Calculated properties

cubic Y₄PSe₃ (No. 221) by PET-MAD-S 1.6 (machine-learned potential) -> G_Hill 33.05 GPa, Young's modulus E in the Hill approximation 86.35 GPa, C11 185.5 GPa, C12 18.65 GPa, C44 15.74 GPa
tetragonal KZn₄As₃ (No. 123) by r2SCAN -> harmonic average of the effective mass of holes over crystal directions 0.541 m_0
Lu2Si2O7 (C2/m) by PBE (remark: doubtful) -> formation energy from the elements -3.29 eV per atom
trigonal ordered AlSe₀.₂₅S₀.₇₅ (No. 156) by optB88-vdW -> calculated band-gap energy 1.36 eV
orthorhombic ZrO₂ (No. 62) by PBE0@PBE -> calculated band-gap energy 7.01 eV [observed: ZrO2 (P21/c): band gap = 5.5 eV]
hexagonal ZrN (No. 194) by PW91 -> electronic DOS in a window of about ±0.2 eV centered on the Fermi energy 0.278 states/eV per atom
IrAg2Ni (Pmm2), at 12 GPa by PET-OMat-S (machine-learned potential) -> mean atomic volume 14.2 Å³/atom
rhombohedral PtCu₂Al (No. 166) by PET-OMat-S (machine-learned potential) -> C44 36.54 GPa
tetragonal ordered Sn₀.₁₂₅Si₀.₃₇₅Ge₀.₅ (No. 115), +0.8% uniaxial deformation along [001] by r2SCAN -> harmonic average of the effective mass of holes over crystal directions 0.122 m_0, elastic strain energy 0.487 meV atom⁻¹, axial stress under uniaxial loading (tensile positive) 0.852 GPa
monoclinic MnWO₄ (No. 13), antiferromagnetic order between adjacent (001) planes by PBE+U -> magnetic moment 0.00 μB/atom
orthorhombic ZrGeO₄ (No. 65), +1% uniaxial deformation along [100] by LDA -> calculated band-gap energy 1.25 eV
cubic Cu₂O (No. 224), +1.5% equibiaxial strain in (001), other strain components zero by GW (G0W0@PBE) -> calculated band-gap energy 1.28 eV [observed: unstrained Cu2O (cuprite, Pn-3m): band gap = 2.17 eV (single crystal, 1.2 K, optical absorption)]